DFT results

Q: What does r2SCAN give for kalsilite (KAlSiO4) (space group P63)?
A: The volume is 14.4 A^3/atom.
In the lab, it shows a volume of 14.35 Å³/atom (diffraction).

Q: What does r2SCAN+rVV10 give for Cu2CdSiTe2Se2 (space group Fmm2)?
A: The volume is 24.8 A^3/atom.

Task: estimate the r2SCAN+rVV10 result for mercury zinc telluride (Hg2ZnTe3) (space group Cc).
Answer: volume 32.3 A^3/atom

Q: What does r2SCAN+rVV10 give for defect chalcopyrite HgIn2Te4 (space group I-4)?
A: The volume is 35.1 A^3/atom.
In the lab, it shows a volume of 33.81 Å³/atom (diffraction).